{"formula": "Hf3VO8", "sg": "Amm2", "xc": "MACE-MPA-0 (machine-learned potential)", "remark": "without LO-TO splitting", "top zone-centre optical mode [1/cm]": 697}
{"formula": "galena (PbS)", "sg": "Fm-3m", "case": "at 3 GPa", "lab value": "PbS (Fm-3m) at ambient pressure: highest zone-centre phonon = 65 cm⁻¹ (at 300 K)", "xc": "PET-OMAD-S (machine-learned potential)", "remark": "without LO-TO splitting", "top zone-centre optical mode [1/cm]": 104}
{"formula": "ordered Mg0.25Cd0.375Hg0.375Te", "sg": "P222", "xc": "PET-OMAD-S+D3(BJ) (machine-learned potential)", "remark": "without LO-TO splitting", "top zone-centre optical mode [1/cm]": 266}
{"formula": "Ba2AgSb", "sg": "Fm-3m", "case": "under biaxial strain of -0.5% in the (110) plane", "xc": "DFT-PBE", "remark": "without LO-TO splitting", "top zone-centre optical mode [1/cm]": 90}
{"formula": "RbO4I", "sg": "F-43m", "lab value": "RbO4I (I41/a): highest zone-centre phonon = 853.3 cm⁻¹ (powder, 293 K, Raman)", "xc": "DFT-PBE", "remark": "without LO-TO splitting", "top zone-centre optical mode [1/cm]": 801}
{"formula": "In2GeS", "sg": "R3m", "xc": "DFT (LDA)", "remark": "without LO-TO splitting", "top zone-centre optical mode [1/cm]": 241}
{"formula": "Ga4P3As", "sg": "P-4m2", "case": "on the lattice of In4P3As", "xc": "GFN1-xTB (tight binding)", "remark": "without LO-TO splitting", "top zone-centre optical mode [1/cm]": 268}
{"formula": "wurtzite InN", "sg": "P63mc", "case": "under biaxial strain of -1.2% in the (11-20) plane", "lab value": "InN (F-43m): highest zone-centre phonon = 457 cm⁻¹ (film, Raman scattering)", "xc": "DFT-PBEsol", "remark": "without LO-TO splitting", "top zone-centre optical mode [1/cm]": 569}
{"formula": "Ca2PbCl6", "sg": "P-3m1", "xc": "SevenNet-0 (machine-learned potential)", "remark": "without LO-TO splitting", "top zone-centre optical mode [1/cm]": 221}
{"formula": "Sn7Si5", "sg": "C2", "xc": "DFT-r2SCAN", "remark": "without LO-TO splitting", "top zone-centre optical mode [1/cm]": 414}
{"formula": "Zn3SeTe2", "sg": "I-4m2", "case": "[001] axis strained by +2.4%, remaining dimensions unchanged", "xc": "DFT-PBEsol", "remark": "without LO-TO splitting", "top zone-centre optical mode [1/cm]": 202}
{"formula": "SnSi5Ge6", "sg": "Cm", "xc": "MACE-MPA-0 (machine-learned potential)", "remark": "without LO-TO splitting", "top zone-centre optical mode [1/cm]": 317}
{"formula": "WRuIrCo", "sg": "Pmmm", "case": "+1.5% uniaxial strain along [100], other dimensions held", "xc": "optB88-vdW", "remark": "without LO-TO splitting", "top zone-centre optical mode [1/cm]": 219}
{"formula": "ZrNCl", "case": "free-standing 2D crystal, uniaxial ΔL/L0 = -0.75% along the in-plane direction orthogonal to a shortest lattice vector", "xc": "DFT-r2SCAN", "remark": "without LO-TO splitting", "top zone-centre optical mode [1/cm]": 665}
{"formula": "InGa5P6", "sg": "Cm", "case": "+3% biaxial strain in the (001) plane, other dimensions held", "xc": "DFT-PBE", "remark": "without LO-TO splitting", "top zone-centre optical mode [1/cm]": 339}
{"formula": "trigonal Te", "sg": "P3121", "case": "uniaxial [11-20] strain of +0.75%", "lab value": "unstrained Te (P3221): highest zone-centre phonon = 141 cm⁻¹ (Raman at room temperature)", "xc": "DFT (LDA)", "remark": "without LO-TO splitting", "top zone-centre optical mode [1/cm]": 125}
{"formula": "RbSn2PCl6", "sg": "P4/mmm", "xc": "PET-OMat-S (machine-learned potential)", "remark": "without LO-TO splitting", "top zone-centre optical mode [1/cm]": 173}
{"formula": "zinc-blende HgSe", "sg": "F-43m", "case": "+2.4% biaxial strain in the (111) plane, other dimensions held", "lab value": "unstrained HgSe (F-43m): highest zone-centre phonon = 133 cm⁻¹ (90 K, Raman scattering)", "xc": "DFT-PBEsol", "remark": "without LO-TO splitting", "top zone-centre optical mode [1/cm]": 116}
{"formula": "MoSe2", "case": "free-standing 2D crystal", "xc": "DFT-PBEsol", "remark": "without LO-TO splitting", "top zone-centre optical mode [1/cm]": 356}
{"formula": "tetragonal ZrO2", "case": "under biaxial strain of +1.5% in the (110) plane", "lab value": "unstrained ZrO2 (tetragonal, P42/nmc): highest zone-centre phonon = 648 cm⁻¹ (powder, Raman spectroscopy)", "xc": "DFT-PBE", "remark": "without LO-TO splitting", "top zone-centre optical mode [1/cm]": 609}
{"formula": "rock salt LiCl", "case": "under biaxial strain of +4.5% in the (110) plane", "lab value": "LiCl (Fm-3m): highest zone-centre phonon = 201 cm⁻¹ (film, far-infrared transmission)", "xc": "DFT-r2SCAN", "remark": "without LO-TO splitting", "top zone-centre optical mode [1/cm]": 172}
{"formula": "NiCoB2", "sg": "Pmn21", "xc": "SevenNet-l3i5 (machine-learned potential)", "remark": "without LO-TO splitting", "top zone-centre optical mode [1/cm]": 687}
{"formula": "Mo4Se5Te3", "sg": "Pm", "case": "-1.5% biaxial strain in the (001) plane, other dimensions held", "xc": "PBE+D3(BJ)", "remark": "without LO-TO splitting", "top zone-centre optical mode [1/cm]": 335}
{"formula": "Sr3NbZr2O9", "sg": "P4/mmm", "xc": "SevenNet-l3i5 (machine-learned potential)", "remark": "without LO-TO splitting", "top zone-centre optical mode [1/cm]": 681}
{"formula": "BN", "sg": "F-43m", "case": "under biaxial strain of -2% in the (001) plane", "lab value": "unstrained BN (zinc blende (cubic), F-43m): highest zone-centre phonon = 1056 cm⁻¹ (Raman scattering)", "xc": "DFT-PBE", "remark": "without LO-TO splitting", "top zone-centre optical mode [1/cm]": 1072}
{"formula": "hcp Rh", "sg": "P63/mmc", "case": "at 1.5 GPa", "xc": "MEAM (force field)", "remark": "without LO-TO splitting", "top zone-centre optical mode [1/cm]": 323}
{"formula": "Ba10InAl10Sb", "sg": "Pmm2", "xc": "MACE-MPA-0 (machine-learned potential)", "remark": "without LO-TO splitting", "top zone-centre optical mode [1/cm]": 261}
{"formula": "ordered AlP0.6Sb0.4", "sg": "R3m", "xc": "PET-MAD-S 1.6+D3(BJ) (machine-learned potential)", "remark": "without LO-TO splitting", "top zone-centre optical mode [1/cm]": 455}
{"formula": "Cd2HgTe3", "sg": "I-4m2", "case": "-1.6% biaxial strain in the (001) plane", "xc": "DFT-r2SCAN", "remark": "without LO-TO splitting", "top zone-centre optical mode [1/cm]": 152}
{"formula": "CdCl2", "case": "sheet, -0.8% biaxial strain in its plane", "xc": "SevenNet-0 (machine-learned potential)", "remark": "without LO-TO splitting", "top zone-centre optical mode [1/cm]": 198}
{"formula": "alpha-GaN", "case": "under biaxial strain of +1.6% in the (10-10) plane", "lab value": "unstrained GaN (P63mc): highest zone-centre phonon = 692 cm⁻¹ (300 K, inelastic x-ray scattering)", "xc": "PET-OMAD-S+D3(BJ) (machine-learned potential)", "remark": "without LO-TO splitting", "top zone-centre optical mode [1/cm]": 661}
{"formula": "ordered WTaGe1.5Si2.5", "sg": "Pm", "xc": "PET-MAD-S 1.6 (machine-learned potential)", "remark": "without LO-TO splitting", "top zone-centre optical mode [1/cm]": 371}